Simulation summary

crystal  space group  case  theory  remark  result  experimental value
perovskite KZnF3  Pm-3m  +2.4% biaxial strain in the (110) plane  PET-OMat-S (machine-learned potential)  -  strain-induced change in total energy 5.764 meV/atom; ⟨σ∥⟩ (tension positive) 2.652 GPa  -
CsNaLiNiO2  I-4m2  -  PBEsol+SOC  -  mean density of states in a window of roughly ±0.2 eV centred on EF 0.740 states/eV per atom; largest on-site spin moment 0.753 Bohr magnetons; maximum absolute local orbital moment 0.218 Bohr magnetons  -
CdSn3O4  I4mm  at 6 GPa  LDA  -  mean atomic volume 14.6 Å3/atom  -
rhombohedral Fe₂Sb₃  #167  -  SevenNet-0 (machine-learned potential)  doubtful: it relaxed to a cell whose proportions differ from the given one's by over 8%  bulk modulus 103 GPa  -
triclinic C₆H₅NO₂  #2  -  M06-SX  -  calculated VBM–CBM gap 4.91 eV  -
MgNi2Al  P4/mmm  -  vdW-DF-cx  -  formation energy per atom -0.43 eV per atom  -
monoclinic PtBa₄P  #10  -  PET-OMat-S (machine-learned potential)  -  formation energy per atom -0.70 eV per atom  -
monoclinic Fe₂Zr₂Ta₃  #12  +1.2% biaxial strain in the (001) plane  PET-OMAD-S (machine-learned potential)  -  strain-induced change in total energy 2.579 meV/atom; ⟨σ∥⟩ (tension positive) 1.994 GPa  -
hexagonal Tl₃AgAu₂Ca₃  #189  -1.5% biaxial strain in the (0001) plane  r2SCAN  doubtful  mean density of states in a window of roughly ±0.2 eV centred on EF 0.537 states/eV per atom; strain-induced change in total energy 3.498 meV/atom  -
L10 PtCo  -  -  r2SCAN  -  mean density of states in a window of roughly ±0.2 eV centred on EF 0.751 states/eV per atom; average Fermi velocity 4.636 10⁵ m/s; spin polarization near the Fermi level -60.28 %; largest on-site spin moment 2.176 Bohr magnetons  ordered moment 1.7 μB (for Co, on a powder)
Ta2NbN3  P-6  -  PET-OMat-S (machine-learned potential)  -  formation energy per atom -1.14 eV per atom  -
orthorhombic AlCd₂Ba  #63  -  MACE-MPA-0 (machine-learned potential)  -  mean atomic volume 27.9 Å3/atom  -
TiMnCo4  F-43m  +3% biaxial strain in the (001) plane, other dimensions held  AM05  -  mean density of states in a window of roughly ±0.2 eV centred on EF 1.176 states/eV per atom; spin polarization near the Fermi level -52.77 %; largest on-site spin moment 3.315 Bohr magnetons  -
orthorhombic IrCo₅Ti₆  #71  -1% uniaxial strain along [010]  PET-OMat-S (machine-learned potential)  -  mean atomic volume 13.6 Å3/atom  -
trigonal TiSn₂SSe₅  #156  -  r2SCAN+rVV10  -  calculated VBM–CBM gap 0.52 eV  -
tetragonal calcium metaborate  #87  -  RPA@r2SCAN  -  formation energy per atom -2.80 eV per atom  CaB2O4 (Pbcn): formation enthalpy -2030.9 kJ/mol, or -3.007 eV/atom (single crystal, 298 K)
hexagonal Ti₃Se₄Te₂  #187  on the lattice of Mo3Se4Te2  HSEsol  -  calculated VBM–CBM gap 0.00 eV  -
hexagonal GaIrTi  #194  -  PBEsol  -  bulk modulus 203 GPa  -
rhombohedral Ga₃Se₃S  #166  -  LDA  -  lowest optical-branch frequency at the BZ center (negative for an imaginary mode) 39.87 cm^-1  -
tetragonal Al₄Co₂Fe  #139  -  PBEsol  -  formation energy per atom -0.45 eV per atom  -
monoclinic ordered Mg₀.₁₂₅Zn₀.₈₇₅O  #8  -  PBEsol  -  calculated VBM–CBM gap 0.97 eV  -
NaTiPO5  C2/c  -  PBEsol  -  calculated min. direct gap 3.027 eV  -
monoclinic C₆H₁₄N₄O₆  #14  +1.5% biaxial strain in the (100) plane  r2SCANh  -  calculated VBM–CBM gap 4.41 eV  -
WZnAl2  Pmm2  -  PET-OMAD-S (machine-learned potential)  without LO-TO splitting  highest Γ-point phonon frequency 333 cm^-1  -
orthorhombic aluminium niobate  #18  +1% biaxial strain in the (100) plane  PBEsol  -  mean atomic volume 10.2 Å3/atom  -
orthorhombic Ru₃Ni₂  #71  -  HSE06  -  formation energy per atom 0.26 eV per atom  -
trigonal Sr₂TeCl₂  #164  -  r2SCAN+D3(BJ)  -  calculated density 3.920 g cm⁻³; ⟨dNN⟩ 3.041 Å; unit cell dimension a 4.780 Å; cell length c 8.000 Å; average Sr-site bond length (7 nearest neighbors) 3.151 Å  -
tetragonal Ir₂Mo₅Nb  #115  -  SevenNet-l3i5 (machine-learned potential)  -  formation energy per atom -0.22 eV per atom  -
monoclinic Bi₂Au₂Ba  #11  -  PBEsol  -  mean atomic volume 27.9 Å3/atom  -
tetragonal ordered Si₀.₅Ge₀.₅  #115  -  PET-OMat-S (machine-learned potential)  -  arithmetic mean of the Voigt and Reuss shear moduli 52.72 GPa; Young's modulus (Voigt–Reuss–Hill average) 127.0 GPa; elastic constant C11 151.8 GPa; elastic constant C12 18.97 GPa; elastic constant C13 44.93 GPa; elastic constant C33 122.5 GPa  -
monoclinic VW₂S₃Se₃  #8  +3% biaxial strain in the (100) plane  LDA  -  mean density of states in a window of roughly ±0.2 eV centred on EF 0.394 states/eV per atom  -
tetragonal MgLi₂GeTe₄  #82  -  PBEsol  -  bulk modulus 27 GPa  -